{"formula": "SbAs (antimony arsenide)", "sg": "Pm3̄m, no. 221", "xc": "GGA-PBEsol", "remark": "doubtful", "D(E) averaged from about 0.2 eV below to about 0.2 eV above EF [states/eV per atom]": 0.658, "mean magnitude of the group velocity on the Fermi surface [10⁵ m/s]": 11.51}
{"formula": "CoGa3", "sg": "P42/mnm", "case": "-2% uniaxial strain along [100]", "xc": "PW91", "D(E) averaged from about 0.4 eV below to about 0.4 eV above EF [states/eV per atom]": 0.398}
{"formula": "InGaSb2", "sg": "P3m1", "xc": "PET-MAD-S 1.6 (machine-learned potential)", "elastic constant C44 [GPa]": 20.04, "Poisson's ratio (Hill)": 0.267, "empirically estimated Vickers hardness [GPa]": 3.695, "isotropic aggregate VP [km/s]": 3.724, "shear sound speed (polycrystalline) [km/s]": 2.099, "Debye temperature from elastic constants [K]": 219.0}
{"formula": "ordered WS₁.₇₅Se₀.₂₅", "sg": "P3m1, no. 156", "case": "+1.6% (0001) biaxial strain", "xc": "LDA", "calculated Eg [eV]": 0.54}
{"formula": "InTe (indium(II) telluride)", "sg": "C2/m, no. 12", "xc": "B3LYP", "remark": "doubtful: the step to a band edge, which was taken from another method's bands, may not hold here", "calculated lowest direct bandgap [eV]": 1.068, "experimental value": "InTe (I4/mcm): band gap 0.22 eV (polycrystal, optical absorption)"}
{"formula": "CuZnSn₂O₆", "sg": "R3, no. 146", "xc": "GGA-PBE", "net magnetization [μB/atom]": 0.10}
{"formula": "TiSiC₂", "sg": "P3m1, no. 156", "case": "in the HfSiC₂ lattice", "xc": "GGA-PBEsol", "calculated Eg [eV]": 0.69}
{"formula": "cubic zinc monoselenide", "xc": "GW (G0W0@PBE)", "calculated Eg [eV]": 2.37, "experimental value": "band gap 2.58 eV (298 K)"}
{"formula": "Pb₂FeNbO₆", "sg": "Pmm2, no. 25", "case": "NSP calculation", "xc": "LAK", "remark": "doubtful: it includes the strain energy of another functional's geometry", "relative energy vs. the run started from ferromagnetic order [meV per Fe atom]": 1942}
{"formula": "HfVCSi", "sg": "R3m", "xc": "r²SCAN", "calculated Eg [eV]": 0.00}
{"formula": "Al₂O₃ (aluminum(III) oxide)", "sg": "Pnnm, no. 58", "xc": "GGA-PBE", "calculated Eg [eV]": 3.40, "experimental value": "Al2O3 (phase not stated): band gap 8.8 eV"}
{"formula": "HfSi₅C₆", "sg": "P3m1, no. 156", "xc": "GGA-PBE", "mh* (harmonic average over directions) [m_0]": 0.798}
{"formula": "ZrGeO₄ (zirconium orthogermanate)", "sg": "Cmmm, no. 65", "xc": "r2SCAN+D3(BJ)", "lowest Γ-point phonon frequency excluding acoustic modes (imaginary reported as negative) [cm-1]": 126.4}
{"formula": "W₂MoO₉", "sg": "Cmmm, no. 65", "case": "+3% (001) biaxial strain", "xc": "GGA-PBEsol", "distance from W to its farthest first-shell neighbor [Å]": 1.951, "ε⊥ (normal to the (001) plane) [%]": -0.333}
{"formula": "SrCaTi2O6", "sg": "P4/mmm", "case": "on the lattice of BaCaTi2O6", "xc": "r²SCAN", "remark": "doubtful", "mh* (harmonic average over directions) [m_0]": 1.185}
{"formula": "ordered Hf₀.₂₅Ti₀.₇₅N", "sg": "Cmmm, no. 65", "xc": "r²SCAN", "distance from Ti to its farthest first-shell neighbor [Å]": 2.160}
{"formula": "InLiO", "sg": "P4/mmm, no. 123", "xc": "GGA-PBEsol", "volume [A^3/atom]": 13.2}
{"formula": "Mg₆CdZnSe₈", "sg": "Cmmm, no. 65", "case": "-1% (100) biaxial strain", "xc": "HSE06@PBE", "calculated Eg [eV]": 1.19}
{"formula": "Ti2V2Si3Ge", "sg": "Pm", "case": "+2% uniaxial strain along [010], other dimensions held", "xc": "GGA-PBE", "D(E) averaged from about 0.2 eV below to about 0.2 eV above EF [states/eV per atom]": 0.756, "strain energy per atom [meV atom⁻¹]": 4.189, "longitudinal stress in uniaxial tension (+) or compression (−) [GPa]": 4.683}
{"formula": "MgCd₂S₃", "sg": "Pmn2₁, no. 31", "xc": "GGA-PBEsol", "volume [A^3/atom]": 24.0}
{"formula": "W₂Mo₂S₇Se", "sg": "P3m1, no. 156", "case": "-2% (0001) biaxial strain", "xc": "HSE06@PBE", "calculated lowest direct bandgap [eV]": 1.966}
{"formula": "Hf2PtZn", "sg": "P4mm", "xc": "MACE-MPA-0 (machine-learned potential)", "incompressibility [GPa]": 138}
{"formula": "InGa₃Te₂Se₂", "sg": "P3m1, no. 156", "case": "+1% uniaxial strain parallel to [0001]", "xc": "PBE+D3(BJ)", "volume [A^3/atom]": 28.4}
{"formula": "ordered Ga₁.₅Al₀.₅O₃", "sg": "Cm, no. 8", "case": "-1.5% (010) biaxial strain", "xc": "GFN1-xTB (tight binding)", "strain energy per atom [meV atom⁻¹]": 3.848, "average in-plane stress (tensile positive) [GPa]": -3.768}